compound	space group	case	method	result	experiment
Ca₃Mg₂Cu₂P₄	P3̄m1	Cl at an interstitial site	the study of a defect (r2SCAN, against HSE06's band edges)	defect formation energy (DFE) with E_F at the center of the band gap, under defect-favoring growth conditions 2.87 eV; ΔE_f of the interstitial (E_F at mid-gap, μ of the pure element) 0.07 eV	-
ScNi3Ga2	P63/mmc	-	r²SCAN	shear modulus of elasticity 71 GPa; Young's modulus 183 GPa	-
SrFe2Sb2O8	P21/c	-	r2SCAN+U	O vacancy formation energy E_vac at the surface 1.48 eV	-
Ba₃InAs₃(100) surface	Pnma	-	r2SCAN+rVV10	surface energy σ 0.45 J m-2	-
α-bismuth triborate	C2	-	r²SCAN	B_0 52 GPa	bulk modulus = 38 GPa (high-pressure powder XRD)
Sr₈Pd₂₃MoO₃₂	I4̄m2	-	r²SCAN	maximum on-site magnetic moment 0.99 Bohr magnetons; μ_0M_s 0.03 T; magnitude of the spin polarization at the Fermi level 24 %; energy by which FM order is favored over the best competing order 10 meV per magnetic atom	-
AgZnInSe₃	C222₁	-	HSE06	calculated lowest direct bandgap 1.24 eV; calculated fundamental gap including spin–orbit effects 1.16 eV	-
V3Ga2C	P4132	interstitial Cl	r²SCAN	ΔM_tot of the cell on adding one Cl atom 0.00 Bohr magnetons	-